black arsenic, [001] axis strained uniaxially by +1.5% by DFT-LDA -> volume 21.4 Å³ per atom [observed: unstrained As (Cmce): volume = 22.13 Å³/atom (diffraction)]
Mn2MgS4 [Fd-3m] by DFT-LDA -> volume 16.6 Å³ per atom